compound; symmetry; system; functional; remark; result; expt.
Nb₃TiCN₃; Pm3̄m; point defect Nb_Ti (q = 0), 32-atom cell, from the pure elements; SevenNet-l3i5 (machine-learned potential); -; formation enthalpy 1.68 eV; -
Zr₂HfAl₄C₆; R3̄m; (101̄1) slab, 8.6 Å film; r²SCAN; -; density of states within about 0.2 eV of the Fermi energy 0.277 states/eV per atom; -
Cu₂O₃; Fdd2; point defect Zn_Cu, 1 in 12; r²SCAN; -; "cell spin magnetic moment 1 μ_B; max. atomic spin moment m_s 0.565 μ_B"; -
LiNaPo; P4/nmm; point defect V_Po (q = 0), 24-atom cell; HSE06; -; "calculated largest E_g near the Fermi energy 0.554 eV; calculated occupied-unoccupied gap 0.471 eV"; -
Pt₄Sr₂Si₃; I4̄m2; -; OFR2; doubtful: it includes the strain energy of another functional's geometry; ΔE_f -0.87 eV per atom; -
NiMoTiHf; F4̄3m; (110) slab, 8.8 Å film; mBEEF; -; work function φ 4.32 eV; -
PbSn₂Nb₂TiZr₃; Amm2; -; LDA; -; density of states within about 0.4 eV of the Fermi energy 0.955 states/eV per atom; -
InAl5N3P3; P3m1; -; r2SCAN-L; -; density of states within about 0.4 eV of the Fermi energy 0.070 states/eV per atom; -
ZrMoO4; Cmmm; (100) surface, 10.0 Å film; HSE06; -; calculated bandgap energy 0.00 eV; -
NbIr; P4/mmm; Ti substituting for Nb, 1 in 16; PBEsol; -; substitution energy E_sub -0.42 eV; -
NaRb₅O₂Te; P4/mmm; point defect V_Rb (q = 0) (12-fold site), 36-atom cell; DD-RSH-CAM; -; max. atomic spin moment m_s 0.526 μ_B; -
GaCuSi₂O₆; R3; point defect Ga_Si (q = 0) (site 2 of 2), 40-atom cell; HSEsol; -; "calculated largest E_g near the Fermi energy 1.897 eV; calculated occupied-unoccupied gap 0.235 eV; cell spin magnetic moment 1 μ_B; max. atomic spin moment m_s 0.280 μ_B"; -
SnCdAsSb; R3m; -; PET-OMat-S (machine-learned potential); -; ΔE_f -0.06 eV per atom; -
In₄Ni₂Mg; R3̄m; (101̄1) slab, 11.1 Å film; LDA; -; work function φ 4.15 eV; -
rocksalt ScAs; Fm3̄m; -; SOGGA; -; volume per atom 19.7 A^3/atom; volume 20.39 Å³/atom (diffraction)
Nb8Al; Fmmm; neutral Al vacancy, 36-atom cell, Al-rich; PET-OMAD-S (machine-learned potential); -; formation enthalpy 2.99 eV; -
TaRhGe; Pnma; (010) surface, 7.7 Å film; PBEsol; -; surface energy γ 2.64 J/m^2; -
Sc2Pd2Ge3; Cmcm; (110) surface, 7.8 Å film; r2SCAN+SOC; -; work function φ 3.55 eV; -
AgC₄N₃; Ima2; freestanding sheet, 1 layer; LDA; doubtful; conduction-band effective mass 2.92 mₑ; -
ordered In₀.₂Ga₀.₈P₀.₄Sb₀.₆; R3m; -; LDA; doubtful: it includes the strain energy of another functional's geometry; ΔE_f -0.18 eV per atom; -
Al₂CuIr₂FeTi₂; P4̄m2; -; r²SCAN; -; density of states within about 0.4 eV of the Fermi energy 0.397 states/eV per atom; -
SnGeSe2; P21/c; -; rVV10; -; volume per atom 27.0 A^3/atom; -
AlAu₂; -; (110)-oriented slab, about 10 Å thick, with Cu for the outermost Au; HSE06; -; calculated bandgap energy 0.00 eV; -
Bi₂Ca₃NaH; Immm; (100) slab, 9.2 Å film; PET-OMAD-S (machine-learned potential); -; surface energy γ 0.72 J/m^2; -